First-principles data

GeHfO4 in #65 by DFT-PBEsol => heat of formation -2.65 eV per atom
TlBr in #216 by DFT-r2SCAN => effective mass of electrons 0.67 m0; vs lab value: TlBr (cubic, Pm-3m): electron mass 0.5 m_e (polaron)
ordered Sn0.25Ge0.75 in #186, +1% (0001) biaxial strain by DFT-PBEsol (remark: without LO-TO splitting) => maximum zone-center phonon frequency (no LO-TO splitting) 254 cm⁻¹
Zr2WMoN4 in #8, -1% (001) biaxial strain by DFT-PBEsol => density of electronic states g(E) within roughly 0.2 eV on either side of the Fermi level 0.326 states/eV per atom, E(ε) − E(0) 4.751 meV/atom, mean in-plane stress σ_∥ (positive = tensile) -6.774 GPa
rutile-type SiO2, at p = 8 GPa by PBE+D3(BJ) => theoretical E_gap 5.70 eV; vs lab value: SiO2 (P42/mnm) at ambient pressure: optical gap 8.75 eV (single crystal, 290 K, optical absorption threshold)
SrAl2HfO6 in I-42m by DFT-r2SCAN => theoretical density 6.855 g/cm^3, average nearest-neighbour interatomic distance 1.975 angstrom, cell parameter a 5.196 angstrom, c lattice constant 7.468 angstrom, mean Sr-site bond distance (CN = 12) 2.647 angstrom
HfSSe in #156 by rev-vdW-DF2 (remark: without LO-TO splitting) => maximum zone-center phonon frequency (no LO-TO splitting) 301 cm⁻¹
TiN in #194 by DFT (LDA) (remark: doubtful) => average v_F 3.769 10⁵ m/s
cubic SrTiO3, under uniaxial strain of +0.75% in the [111] direction by MACE-MPA-0 (machine-learned potential) => E(ε) − E(0) 0.584 meV/atom, uniaxial stress (+ tensile, − compressive) 2.023 GPa
TaNbW2As8 in #8, -1% (100) biaxial strain by DFT-r2SCAN => cell parameter a 13.68 angstrom, lattice parameter b 3.355 angstrom, c lattice constant 9.134 angstrom, theoretical density 9.899 g/cm^3, average nearest-neighbour interatomic distance 2.562 angstrom, minimum distance from As to its nearest neighbors 2.429 angstrom
Pd3Ge in #221 by DFT-PBE => heat of formation -0.37 eV per atom
WS2, 2D sheet, uniaxial strain ε_yy = +0.8%, y in-plane and ⊥ shortest lattice vector by HSE06@PBE => theoretical minimum direct band gap 2.287 eV
B8 BaO, under uniaxial strain of -1.6% in the [1-100] direction by SevenNet-l3i5+D3(BJ) (machine-learned potential) => volume per atom 20.9 Å³/atom
Li3Ag3Sn2 in #25, +1% (001) biaxial strain by DFT-r2SCAN => volume per atom 18.2 Å³/atom
ordered ZnS0.5Se0.5 in #31 by HSE06@PBE => theoretical minimum direct band gap 2.438 eV
Co2Cu in I4/mcm by EAM (force field) (remark: without LO-TO splitting) => maximum zone-center phonon frequency (no LO-TO splitting) 392 cm⁻¹
Pb2BiPO6 in #123, constrained to the Pb2BiVO6 lattice by DFT-r2SCAN => theoretical E_gap 0.00 eV
Nb4VN5 in #139, +1% (100) biaxial strain by DFT-PBEsol => volume per atom 10.3 Å³/atom
alpha-Al2S3 in P61 by DFT-PBEsol => theoretical E_gap 3.00 eV; vs lab value: band gap 4.1 eV (α, 300 K)
TaW3Ge2Si6 in #8 by DFT-r2SCAN => density of electronic states g(E) within roughly 0.4 eV on either side of the Fermi level 0.226 states/eV per atom
ordered Mg0.5Zn0.5O in #156 by DFT-PBEsol => volume per atom 11.9 Å³/atom
delafossite AgTaN2, -1% (0001) biaxial strain by MACE-MPA-0 (machine-learned potential) => E(ε) − E(0) 3.282 meV/atom, mean in-plane stress σ_∥ (positive = tensile) -3.871 GPa
SiGe in P3m1, +1.5% biaxial strain in the (0001) plane, other dimensions held by Tersoff (force field) => lowest optical-branch frequency at the BZ center (negative for an imaginary mode) 98.93 cm⁻¹
InAl2BN4 in #156 by DFT-PBEsol => theoretical minimum direct band gap 1.075 eV